crystal	symmetry	system	expt.	method	ionization potential (IP) [eV]
ZrSnS4	P2/m	sheet, 2 layers	-	PBE+D3(BJ)	6.56
ordered Mg0.5Zn0.5Br2	P2/m	two-dimensional crystal, 2 layers	-	HSE06+D3(BJ)	7.97
WSeTe	P-3m1	two-dimensional crystal, 2 layers	-	DFT-LDA	4.32
rhombohedral GeTe(11-20)	-	8.3 Å film	-	optB88-vdW	4.65
InGa2P3(010)	Imm2	5.9 Å film	-	HSE06@PBE	5.76
zinc blende GaSb(110)	F-43m	17.3 Å film	ionisation energy 4.91 eV ((110) face)	DFT-LDA	4.55
Hf3Se2S3Te	-	two-dimensional crystal	-	GGA-PBE	5.65
sellaite (MgF2)	-	(101) surface, 5.2 Å film	-	GGA-PBE	8.43
zinc blende HgS(110)	-	4.2 Å film	HgS (phase not stated): ionisation energy 5.9 eV (photoelectric threshold)	HSE	6.10
AlInGaPSb2(110)	C2221	17.2 Å film	-	GGA-PBEsol	4.49
ordered Ge0.75Sn0.25(10-10)	P-3m1	10.8 Å film, hydrogen-capped	-	GGA-PBEsol	4.28
ordered CdS0.5Se0.5(11-20)	R-3m	4.0 Å film	-	GGA-PBE	5.36